Calculated properties

| formula | symmetry | system | theory | remark | result | experiment |
|---|---|---|---|---|---|---|
| A15 triniobium germanide | - | antimony-for-niobium substitution (Sb_Nb), on 1 of 24 sublattice sites | SCAN+rVV10 | - | D(E) averaged from about 0.4 eV below to about 0.4 eV above E_F 0.787 states/eV per atom | - |
| monoclinic ordered PtS₁.₅Se₀.₅ | C2/m | 2D form, 2-layer stack | r2SCAN+D3(BJ) | - | effective mass of electrons 0.51 m₀ | - |
| MnFe3Ni2 | P4mm | Pt substituting for Ni (next to 6 Fe, 4 Mn and 4 Ni), 12.5% Pt | BEEF-vdW | - | D(E) averaged from about 0.4 eV below to about 0.4 eV above E_F 1.076 states/eV per atom; near-E_F spin polarization -44.76 %; net spin magnetic moment per cell 50.36 μB; largest atomic spin magnetic moment 3.181 μB | - |
| hexagonal vanadium(II) sulfide | P6̄m2 | titanium-for-vanadium substitution (Ti_V), on 1 of 18 sublattice sites | DFT-r2SCAN | - | ΔE_sub -1.13 eV | - |
| InGaAs2 | Pmc21 | - | DFT-HSE06 | - | theoretical widest band gap in the vicinity of the Fermi level 0.687 eV; theoretical energy separation between the highest filled and lowest empty states 0.687 eV | Ga0.5In0.5As (alloy, F-43m): band gap = 0.81 eV |
| hexagonal Nb₃S₄ | P6₃/m | nitrogen-for-sulfur substitution (N_S) (6-fold site), on 1 of 16 sublattice sites | PET-OMat-S (machine-learned potential) | - | ΔE_sub 1.30 eV | - |
| Nb8In | I4/mmm | (110) surface, 20.8 Å film | DFT-PBEsol | - | work function φ 4.65 eV | - |
| Mg2SiO4 | Fd-3m | - | DD-RSH-CAM | - | theoretical widest band gap in the vicinity of the Fermi level 9.317 eV; theoretical energy separation between the highest filled and lowest empty states 9.317 eV | Mg2SiO4 (forsterite, Pnma): band gap = 8.4 eV (single crystal) |
| orthorhombic Ti₂Pd₂InSb | Fdd2 | - | DFT-r2SCAN | - | a 8.718 Å; lattice constant b 8.720 Å; unit-cell edge length c 12.38 Å | - |
| orthorhombic Mn₃Ir₄Ga | Pmmm | neutral helium interstitial (Heᵢ), 32-site supercell | DFT-PBEsol | doubtful | maximum host-atom displacement 0.256 Å | - |
| monoclinic LaSbP₂ | Cm | barium-for-lanthanum substitution (Ba_La), 11.1% Ba doping | DFT-r2SCAN | - | a 11.47 Å; lattice constant b 3.982 Å; unit-cell edge length c 4.408 Å; mean distance between the dopant and its 9 nearest neighbours 3.277 Å; volumetric strain based on volume per atom 1.629 % | - |
| hexagonal Mn₃Sn | P6₃/mmc | (101̄0) surface, 4.6 Å thick film | PET-OMat-S (machine-learned potential) | - | surface formation energy 1.07 J m⁻² | - |
| triclinic HfSnS₃Se | P1̄ | arsenic-for-sulfur substitution (As_S) (site 1 of 3), on 1 of 12 sublattice sites | MACE-MPA-0+D3(BJ) (machine-learned potential) | - | ΔE_sub 1.61 eV | - |
| Ti8AlC4 | I4/m | neutral Ti vacancy (site 1 of 2), 26-atom cell, from the pure elements | DFT-r2SCAN | - | formation energy 4.47 eV | - |
| tetragonal Sc₅NiAg₄ | P4/mmm | (1 1 0) surface, 6.9 Å thick film | DFT-HSE06 | - | D(E) averaged from about 0.2 eV below to about 0.2 eV above E_F 0.745 states/eV per atom | - |
| hexagonal ZrWMo₂S₈ | P6̄m2 | neutral molybdenum vacancy defect (Vac_Mo), 36-site supercell | r2SCAN+rVV10 | - | D(E) averaged from about 0.4 eV below to about 0.4 eV above E_F 0.168 states/eV per atom | - |
| monoclinic ordered Ba₀.₇₅Sr₀.₂₅ | C2/m | - | r2SCAN+D3(BJ)+SOC | - | D(E) averaged from about 0.2 eV below to about 0.2 eV above E_F 1.611 states/eV per atom | - |
| monoclinic Au₃Cu | C2/m | platinum-for-gold substitution (Pt_Au) (site 2 of 3), on 1 of 24 sublattice sites | HISS | - | D(E) averaged from about 0.4 eV below to about 0.4 eV above E_F 0.218 states/eV per atom | - |
| orthorhombic MgCu₂SiS₂Te₂ | Fmm2 | - | DFT (LDA) | - | effective mass of electrons 0.18 m₀ | - |
| monoclinic Hf₃SnS₈ | P2/m | 2D form, 2-layer stack | HISS | - | effective mass of electrons 0.32 m₀ | - |
| monoclinic ordered AlP₀.₆As₀.₄ | C2 | neutral arsenic vacancy defect (Vac_As), 30-site supercell | WC | - | theoretical widest band gap in the vicinity of the Fermi level 0.911 eV; theoretical energy separation between the highest filled and lowest empty states 0.038 eV | - |
| tetragonal copper tetraiodomercurate | P4̄2m | - | DFT-HSE06 | doubtful | theoretical widest band gap in the vicinity of the Fermi level 1.411 eV | Cu2HgI4 (I-42m): band gap = 1.96 eV (film, optical measurement) |
| monoclinic CsCuAs | C2/m | neutral copper antisite on the arsenic site (Cu_As), 36-site supercell | DFT-PBEsol | - | D(E) averaged from about 0.4 eV below to about 0.4 eV above E_F 0.594 states/eV per atom | - |
| tetragonal Hf₂ZrNi | P4/mmm | - | HSE12 | - | theoretical electronic band gap 0.00 eV | - |